Simulation summary

Compound; Space group; System; Functional; Remark; V/N [Å^3/atom]; experimental value
CdNi₄Y; F4̄3m; +0.5% biaxial strain in the (001) plane; r²SCAN; -; 14.2; -
ordered Sn₀.₅Si₀.₅N; Ima2; -; GGA-PBEsol; -; 12.5; -
ScPt5Sb; P4/mmm; -; rMS-RPBEl; -; 17.1; -
Br₆CsKMo; F4̄3m; -; r²SCAN; -; 33.3; -
Au₂BiCu; P4/mmm; -; MS0; -; 18.5; -
As₂Co₂Lu; I4/mmm; -; HSE; -; 15.3; -
GeRu₃; Pm3̄m; -; MS-B86bl; doubtful; 13.8; -
C₄H₂N₄S₄; C2/c; at 6 GPa; r2SCAN+D3(BJ)-ATM; -; 11.5; C4H2N4S4 (C2/c) at ambient pressure: volume = 15.05 Å³/atom (291 K, diffraction)
ordered Hg₀.₄Mg₀.₆Te; R3m; -; WC; -; 34.3; -
CrCsTe₂; R3m; +1% biaxial strain in the (0001) plane; r²SCAN; -; 33.5; -
Ta5Mn4Ir; P4/mmm; -; GGA-PBEsol; -; 14.3; -
HfSTe₅Zr₂; Cm; -0.5% biaxial strain in the (001) plane; r2SCAN+D3(BJ); -; 29.6; -